First-principles data

Formula	Space group	Case	Method	Remark	Result	experiment
MnGe4S5	#79	-	DFT (r2SCAN)	not the ground state; without LO-TO splitting	top optical phonon 264 cm-1	-
Rb2MnBr4	#69	+2% uniaxial strain along [001]	B1WC	-	calculated band gap 4.4 eV	-
VMnIrRh	Pmmm	-	DFT-PBEsol	doubtful	energy of formation -0.4 eV/atom	-
α-AgGaO2	#166	+0.8% uniaxial strain along [0001]	hybrid DFT (HSE06)	-	calculated band gap 2.0 eV	unstrained AgGaO2 (α, R-3m): band gap = 2.4 eV
TlMnF6	#148	-	DFT (r2SCAN)	-	bulk modulus 12 GPa	-
PdNb2Se6	-	nanosheet, on the lattice of PdNb2S6	DFT (r2SCAN)	-	mean distance to the nearest neighbour 2.510 Å; height between the outermost atoms 4.021 Å; mean distance from the Se site to its 3 nearest neighbours 2.579 Å	-
RuCo2NiSi2	#156	-	DFT (r2SCAN)	doubtful	elastic constant C44 60.74 GPa; orbital moment of the most magnetic element 0.023 μB; Poisson's ratio (Hill average) 0.379; longitudinal speed of sound in a polycrystal 6.185 km/s; transverse speed of sound in a polycrystal 2.729 km/s; elastic Debye temperature 410.4 K	-
delta-AuSn	-	-1% biaxial strain in the (0001) plane	AM05	-	density of states within about 0.2 eV of the Fermi level 0.331 states/eV per atom; mean Fermi velocity 11.70 10⁵ m/s; energy relative to the unstrained cell 2.440 meV/atom; mean in-plane stress, positive in tension -1.574 GPa	-
Ca3Zn2Ga	P-3m1	-0.5% biaxial strain in the (10-10) plane	MACE-MPA-0 (machine-learned potential)	-	volume 25 Å³/atom	-
In3GaAs3P	#123	-	DFT-PBEsol	-	reflectance at 589 nm 64.01 %; refractive index at 589 nm 5.017; extinction coefficient at 589 nm 4.422; refractive index at 193 nm 1.187; extinction coefficient at 193 nm 2.262	-
HgMnSSe	#8	on the lattice of HgZnSSe	DFT-PBEsol	-	net moment 1.2 μB/atom	-
Sc2MnTeO8	#65	spins alternating (110) planes	DFT (r2SCAN)	-	onset of strong absorption (10 per μm) 2.898 eV; reflectance at 589 nm 19.76 %; refractive index at 589 nm 2.589; extinction coefficient at 589 nm 0.156; refractive index at 193 nm 2.129; extinction coefficient at 193 nm 1.141	-
Sn6S5	#12	+1.6% uniaxial strain along [001]	DFT (r2SCAN)	-	lattice constant a 7.000 Å; lattice constant b 12.79 Å; lattice constant c 6.691 Å; density 5.231 g/cm³; mean distance to the nearest neighbour 2.669 Å; shortest distance from S to its first shell of neighbours 2.641 Å	-
Si7Ge2Sn5	#160	-2.4% biaxial strain in the (10-10) plane	DFT-PBEsol	-	volume 24 Å³/atom	-
HfZrMoSe6	#146	-	TASK	-	density of states within about 0.2 eV of the Fermi level 0.344 states/eV per atom; spin polarisation near the Fermi level 95.85 %; largest spin moment on one atom 2.022 μB	-
B-type Sc2O3	-	at 3 GPa	hybrid DFT (HSE06)	-	lattice constant a 13.14 Å; lattice constant b 3.175 Å; lattice constant c 7.948 Å; density 4.215 g/cm³; mean distance to the nearest neighbour 2.060 Å; shortest distance from Sc to its first shell of neighbours 2.024 Å	Sc2O3 (monoclinic, C2/m) at ambient pressure: density = 4.163 g/cm³
Y2Sc2Ge2N	#139	-	MS2	doubtful: it includes the strain energy of another functional's geometry	energy of formation -1.3 eV/atom	-
high quartz (SiO2)	-	+1.6% uniaxial strain along [0001], other dimensions held	DFT (LDA)	-	calculated smallest direct gap 5.526 eV	unstrained SiO2 (P42/mnm): optical gap = 8.75 eV (single crystal, 290 K, optical absorption threshold)
NbRu2Fe	P4/mmm	-	rVV10	-	density of states within about 0.2 eV of the Fermi level 0.792 states/eV per atom; mean Fermi velocity 2.989 10⁵ m/s; spin polarisation near the Fermi level -44.16 %; shear modulus (Hill average) 86.79 GPa; Young's modulus (Hill average) 229.6 GPa; elastic constant C11 315.3 GPa	-
TaV2MoO6	R3	+1.6% biaxial strain in the (0001) plane	PBEsol+U	doubtful: the cells may differ in a second way, such as a distortion that only some of them made, so their differences needn't come from the stated change	net moment 0.5 μB/atom	-
La6GeTe3S2	C2/m	+2.4% uniaxial strain along [010]	hybrid DFT (HSE06)	-	calculated band gap 0.0 eV	-
Pb2MgSbBi	#36	-	DFT-PBEsol	-	lowest optical phonon at the zone centre (negative if imaginary) 22.39 cm⁻¹	-
Cs3NaTe4	#71	+1.6% uniaxial strain along [001]	PET-OMAD-S (machine-learned potential)	-	energy relative to the unstrained cell 0.873 meV/atom; uniaxial stress, positive in tension 0.370 GPa	-
VAu	#11	-	DFT (LDA)	doubtful: the k-mesh, or the interpolation on it, may be too coarse	density of states within about 0.2 eV of the Fermi level 0.793 states/eV per atom	-
Ti6MoCu	I4/mmm	-	MACE-MPA-0 (machine-learned potential)	-	volume 16 Å³/atom	-
NbPd3Ge2	#194	-	DFT-PBEsol	-	volume 15 Å³/atom	-
Cs2LuScTe4	#166	-	DFT (r2SCAN)	-	volume 37 Å³/atom	-
Ba2IrCuAl4	Amm2	-	MS-PBEl	doubtful: it includes the strain energy of another functional's geometry	energy of formation -0.4 eV/atom	-
CuMoO4	#15	-	TPSS	doubtful: it includes the strain energy of another functional's geometry	energy of formation -1.4 eV/atom	CuMoO4 (P-1): formation enthalpy = -225 kcal/mol (298 K)
V6Cr2Mo3In	#71	at 6 GPa	DFT-PBEsol	-	volume 13 Å³/atom	-
Hf3SSe2Te3	#156	-	r2SCAN+rVV10	-	density of states within about 0.2 eV of the Fermi level 0.169 states/eV per atom	-
NbCoSi	#166	-	SevenNet-l3i5 (machine-learned potential)	-	elastic constant C44 63.02 GPa; Poisson's ratio (Hill average) 0.365; longitudinal speed of sound in a polycrystal 5.696 km/s; transverse speed of sound in a polycrystal 2.626 km/s; elastic Debye temperature 354.9 K	-